Simulation summary

TaMnNiAl [F4̄3m, #216] by PBEsol -> cell volume per atom 13.0 Å^3/atom
D019 V₃Sn by PBEsol -> density of electronic states g(E) within roughly 0.2 eV on either side of the Fermi level 1.352 states/eV per atom
TiTaNbCo₉ [P4mm, #99], (001) in-plane biaxial strain of +2% by MS2 -> cell volume per atom 11.7 Å^3/atom
La₂CoNi [R3m, #160], at a pressure of 4 GPa by rev-vdW-DF2 -> density of electronic states g(E) within roughly 0.2 eV on either side of the Fermi level 1.098 states/eV per atom
CrWN₂ [R3̄m, #166] by PBEsol (remark: not the ground state) -> enthalpy of formation -0.28 eV/atom
Li₂RhAl [F4̄3m, #216], constrained to the Li₂RhGa lattice by rev-vdW-DF2 -> density of electronic states g(E) within roughly 0.2 eV on either side of the Fermi level 0.337 states/eV per atom, mean Fermi velocity ⟨v_F⟩ 7.731 10⁵ m/s
Hf₂ZrTiO₈ [Pmm2, #25] by RPBE (remark: doubtful: it includes the strain energy of another functional's geometry) -> enthalpy of formation -3.03 eV/atom
Ag₃CdNiSe₄ [P4̄3m, #215], collinear AFM, moments changing sign from one (111) plane to the next by PBEsol -> net magnetization 0.00 μB per atom
MoGeSi [I4mm, #107] by PBE -> ρ 7.522 g/cm^3, average nearest-neighbor distance ⟨d_NN⟩ 2.638 Å, lattice parameter a 3.277 Å, c-axis length 8.085 Å, average Mo-site bond length (10 nearest neighbors) 2.678 Å
wurtzite cadmium(II) sulfide by PBEsol (remark: doubtful) -> static relative permittivity 9.6 [measured: static permittivity 8.9 (hexagonal, single crystal)]
manganese disulphide [Pa3̄, #205] by PBEsol -> density of electronic states g(E) within roughly 0.4 eV on either side of the Fermi level 0.636 states/eV per atom, spin polarization P close to the Fermi level -94.60 %, largest local spin magnetic moment μ_spin 1.097 μB [measured: MnS2 (pyrite, Pa-3): ordered moment 5 μB (for Mn)]
WMo3S4Se4 [P3m1], +2.4% biaxial strain in the (0001) plane by PET-OMat-S+D3(BJ) (machine-learned potential) -> E_strain 15.58 meV per atom, mean in-plane stress σ_∥ (positive = tensile) 5.428 GPa
caesium hexafluorobismuthate [R3̄, #148], (0001) in-plane biaxial strain of -0.5% by PET-OMat-S (machine-learned potential) -> cell volume per atom 20.9 Å^3/atom [measured: unstrained CsBiF6 (R-3): volume 18.78 Å³/atom (diffraction)]
platinum(IV) selenide, 2D form, +1% in-plane uniaxial strain perpendicular to the shortest lattice vector by HSE06@PBE -> EA 4.19 eV
cadmium(II) oxide [P4₂/mnm, #136] by PBE+D4 (remark: doubtful) -> modulus of rigidity (Hill average) 12.03 GPa, isotropic Young's modulus in the Voigt–Reuss–Hill (VRH) scheme 34.44 GPa, Poisson's ratio ν_H in the Hill approximation 0.432
calcium dichloride [R3̄m, #166] by rev-vdW-DF2 -> cell volume per atom 27.3 Å^3/atom [measured: CaCl2 (Pnnm): volume 28.09 Å³/atom (diffraction)]
CoCrS2Br2, sheet by PBE -> density of electronic states g(E) within roughly 0.2 eV on either side of the Fermi level 0.191 states/eV per atom, spin polarization P close to the Fermi level 28.87 %, largest local spin magnetic moment μ_spin 2.578 μB
RuCo₂Si₆ [Immm, #71] by r2SCAN -> cell volume per atom 13.3 Å^3/atom
GeBiIn₃Te₇ [P3m1, #156] by r2SCAN+rVV10 -> density of electronic states g(E) within roughly 0.4 eV on either side of the Fermi level 0.226 states/eV per atom
Ta₂W₂MoN₅ [P3m1, #156], (0001) in-plane biaxial strain of +2.4% by PBEsol -> cell volume per atom 10.6 Å^3/atom
SnGeHf2O8 [Cmm2], at 8 GPa by PBE -> m_h* (harmonic average over directions) 1.853 m0
MnFeNi₂ [Pmmm, #47], (100) in-plane biaxial strain of -2% by RPBE -> net magnetization 1.85 μB per atom
ordered RuGe₀.₂₅Si₀.₇₅ [R3, #146] by PET-OMat-S (machine-learned potential) -> enthalpy of formation -0.51 eV/atom
KRu₄O₈ [I4/m, #87], [001] axis strained uniaxially by -0.5% by PBE -> lattice parameter a 9.959 Å, c-axis length 3.149 Å, ρ 6.076 g/cm^3, average nearest-neighbor distance ⟨d_NN⟩ 2.042 Å, shortest Ru nearest-neighbour distance 1.935 Å, first-shell Ru bond distance (max.) 2.057 Å [measured: unstrained KRu4O8 (I4/m): a = 9.86, c = 3.135 Å (powder, X-ray diffraction)]
indium sulphide [R3̄m, #166], (0001) in-plane biaxial strain of +1.5% by PBE+D3(BJ) -> ε_⊥ (normal to the (0001) plane) -1.349 %
LiBaF3 [Pm-3m], +3% shear strain between [110] and [001] by optB88-vdW -> E_strain 2.012 meV per atom, shear stress 1.580 GPa
ordered GeS₁.₅Se₀.₅ [P3m1, #156] by MACE-MPA-0 (machine-learned potential) (remark: doubtful: it includes the strain energy of another functional's geometry) -> enthalpy of formation -0.15 eV/atom
H4AsF [P63mc] by PBE0 -> theoretical minimum direct band gap 6.731 eV
chromium ditelluride [Pa3̄, #205] by rSCAN (remark: doubtful: it includes the strain energy of another functional's geometry) -> energy relative to the 1T phase 61.01 meV per atom
β-gallium(III) nitride by PET-MAD-S 1.6+D3(BJ) (machine-learned potential) -> energy difference ΔE with respect to the wurtzite phase 2.85 meV per atom
iron(III) antimonate [F222, #22], (100) in-plane biaxial strain of +2.4% by PBE -> largest local spin magnetic moment μ_spin 3.618 μB, E_strain 12.83 meV per atom, mean in-plane stress σ_∥ (positive = tensile) 6.370 GPa
B₄AlP₄As [Imm2, #44] by MACE-MPA-0 (machine-learned potential) -> enthalpy of formation -0.27 eV/atom